1. Sb1 Sc3 Te2 (R-3m, No. 166): r²SCAN+rVV10 product of bulk resistivity and electron mean free path 21.9 10⁻¹⁶ Ω m², ρλ along the best axis 19.7 10⁻¹⁶ Ω m², (ρλ)_max (worst axis) 23.2 10⁻¹⁶ Ω m², degree of current spin polarization (negative when minority-spin dominated) 0.00 %
2. Ba1 Li3 P2 (C2/m, No. 12): r²SCAN+rVV10 average volume per atom 19.5 Å^3/atom
3. Mo5 Nb1 (Cmmm, No. 65): r²SCAN+rVV10 average volume per atom 15.9 Å^3/atom
4. Br1 Tb1 Te1 (Pmmn, No. 59): DFT-r2SCAN (remark: 4f moments left out) magnetic moment per atom 0.00 μ_B/atom
5. B1 Nb1 Ta1 (Cmcm, No. 63), (131) face: r²SCAN+rVV10 work function 3.87 eV
6. Al1 Cu1 Mg2 Se4 (I-42m, No. 121): DFT-HSE06 calculated bandgap energy 2.77 eV
7. Cu1 O1 Sb1 Se2 Sr1 (P21/m, No. 11), (100) face: r²SCAN+rVV10 surface formation energy 0.51 J m-2
8. As1 Ge1 P1 Sn1 Zn1 (P1, No. 1): DFT-HSE06 average volume per atom 22.0 Å^3/atom
9. Cu5GeP (P4/mmm), (001) surface: DFT-r2SCAN surface formation energy 1.13 J m-2
10. A15 Nb3Te: DFT-r2SCAN vF (rms) 5.39 10⁵ m/s, ωp (E ∥ a) 4.61 eV, Drude plasma frequency for E ∥ b 4.61 eV, ħω_p,c 4.61 eV
11. Rb2 S4 Te1 (C2/m, No. 12): r²SCANh, of the electrons alone, at long wavelengths refractive index anisotropy (Δn) 0.861, n 2.289
12. YIn3N4 (Cm): Boltzmann equation in r²SCAN r2SCAN coherence fraction κC/(κP + κC) at room temperature 0.16 %, max-to-min anisotropy ratio of the phonon thermal conductivity at room temperature from r²SCAN BTE calculations 1.42, lowest principal lattice thermal conductivity at room temperature from the phonon Boltzmann equation with r2SCAN force constants 38.52 W/m-K, r2SCAN average phonon linewidth-to-frequency ratio at room temperature 0.3 %, directionally averaged lattice thermal conductivity κL at room temperature from the r2SCAN phonon BTE 45.73 W/m-K
13. Br6 Cu1 S2 (P-1, No. 2): rev-vdW-DF2 crystallographic density Dx 4.13 g/cm^3, ΔE vs. competing phases 39 meV atom⁻¹, density of states at the Fermi energy 0.48 per eV per atom
14. As4 Cd2 Si1 Sn1 (I-4, No. 82): DFT-r2SCAN electron-phonon coupling strength calculated with r2SCAN at a hole concentration of 0.05 per atom 0.329, r2SCAN logarithmically averaged phonon energy ħω_log at a doping of 0.05 holes per atom 12.9 meV, anisotropic Tc at a doping of 0.05 holes per atom (r2SCAN) 0.1 K, superconducting critical temperature Tc at a hole concentration of 0.05 per atom in r2SCAN 0.1 K
15. H2 Nb2 Os1 (I4/mmm, No. 139): DFT-HSE06 calculated bandgap energy 0.00 eV
16. gallium vanadate (GaVO4) (Cmcm, No. 63), temperature: 300: DFT-r2SCAN lattice contribution to the c-axis thermal conductivity at room temperature from Boltzmann transport theory at the r2SCAN level 11.08 W/m-K
17. As4 Ge1 Th5 (Immm, No. 71): DFT-r2SCAN elastic shear modulus 53 GPa, elastic modulus 136 GPa
18. Cu2 P2 Th1 (P-3m1, No. 164): ensemble Monte Carlo (on r²SCAN's valleys corrected by HSE06) electron drift velocity at 100 kV/cm 0.57 10⁷ cm/s
19. Ba2 O1 Te1 (P4/nmm, No. 129): a model fitted to full electron-phonon transport (PBEsol, on bands fitted to HSE06's, with spin-orbit coupling) peak directionally averaged thermoelectric power factor for holes, predicted by a model fit to full matrix elements 4.9 μW/(cm K²)
20. Gd1 K1 Na1 Nb1 O5 (P4/nmm, No. 129): DFT-HSE06 calculated minimum direct band gap 4.73 eV, calculated energy gap including spin-orbit interaction 4.72 eV
21. Cu1 Ga1 Hf1 (P63/mmc, No. 194): r²SCAN+rVV10 crystallographic density Dx 10.93 g/cm^3, ΔE vs. competing phases 42 meV atom⁻¹, cohesive energy of the solid 5.05 eV atom⁻¹, density of states at the Fermi energy 0.63 per eV per atom
22. Al2 O4 Ra1 (P6322, No. 182): DFT-r2SCAN crystallographic density Dx 5.28 g/cm^3, ΔE vs. competing phases -54 meV atom⁻¹, cohesive energy of the solid 6.15 eV atom⁻¹
23. LiV4O10 (P1): r²SCAN+U (remark: the magnetic order is undecided) magnetic moment per atom 0.00 μ_B/atom
24. Al1 Tc1 (P4/nmm, No. 129): DFT-r2SCAN average volume per atom 14.0 Å^3/atom
25. Cr3Si-type Mo3Sn: DFT-r2SCAN magnetic moment per atom 0.00 μ_B/atom
26. Ba2 Ge1 Se2 Te2 (P21/m, No. 11), (101) face: r²SCAN+rVV10 surface formation energy 0.41 J m-2
27. chalcopyrite silver aluminum selenide: DFT-HSE06 calculated minimum direct band gap 2.32 eV [measured: band gap 2.5 eV]
28. N5 Y4 Zr1 (C2/m, No. 12), spin-orbit: if heavy: isotropic Eliashberg theory in r²SCAN isotropic Migdal–Eliashberg critical temperature 0.0 K
29. Al1 N3 Ti2 V2 (P63/mmc, No. 194): DFT-PBEsol crystallographic density Dx 5.29 g/cm^3, ΔE vs. competing phases 8 meV atom⁻¹, density of states at the Fermi energy 0.55 per eV per atom
30. Nb1 Ni1 P2 (Pnma, No. 62): r²SCAN, for the best-conducting or the mean polarisation (remark: above a zero of ε1 at 0.54 eV that is too damped to count) lowest plasmon energy (best-conducting or mean polarization) 21.81 eV
31. chalcopyrite zinc silicon arsenide: r²SCAN with the gap of HSE06, with independent particles largest principal refractive index in the long-wavelength limit 3.24, oscillator energy in the single-oscillator model of refractive index dispersion 4.2 eV
32. Ba1 Ca1 Sn1 (Pnma, No. 62): r²SCAN with the gap of HSE06, with independent particles film k at 633 nm 2.12, film n at 633 nm 3.61